crystal, symmetry, system, measured, theory, remark, result
Ti3Ag3Pt2, "R-3m, #166", superlattice with a 1 + 1 repeat, -, mBEEF, doubtful: it includes the strain energy of another functional's geometry, ΔHf -0.25 eV atom⁻¹
LaLuO3, "P2/m, #10", superlattice with a 1 + 1 repeat, "LaLuO3 (Pnma): optical gap 5.6 eV (at an unstated temperature, on a single crystal)", HSE06 hybrid DFT, -, computed E_gap 4.88 eV
Y2SnGe, "Amm2, #38", superlattice with a 3 + 3 repeat, -, DFT (PBEsol), -, D(E) averaged from about 0.4 eV below to about 0.4 eV above EF 0.535 states/eV per atom
CaTlSCl, -, "ultrathin sheet, bilayer, parallel stacking, Tl over Ca", -, HSE12s, -, computed E_gap 1.44 eV
Mg4Ag6InHg, "P2_1/m, #11", superlattice with a 2 + 2 repeat, -, MACE-MPA-0 (machine-learned potential), -, atomic volume 18.9 Å³/atom
Hf3Zr3CN, "P312, #149", superlattice with a 2 + 2 repeat, -, r2SCAN meta-GGA, -, ρ 9.530 g/cm3; mean distance to the closest neighbouring atom 2.256 Å; cell length a 5.649 Å; lattice parameter c 10.53 Å; average distance from Hf to its 2 nearest neighbors 2.245 Å; average distance from Zr to its 2 nearest neighbors 2.287 Å
SrLiCuO2, P-4m2, 2 + 2 superlattice, -, DFT (PBEsol), doubtful: two programs disagree under PBEsol, harmonic mean of the directional hole effective masses 1.110 m0
V2RuPt, "Pmmm, #47", superlattice with a 1 + 1 repeat, -, r2SCAN meta-GGA, -, ρ 11.99 g/cm3; mean distance to the closest neighbouring atom 2.643 Å; cell length a 2.753 Å; lattice constant b 3.637 Å; lattice parameter c 5.507 Å; average distance from Pt to its 12 nearest neighbors 2.717 Å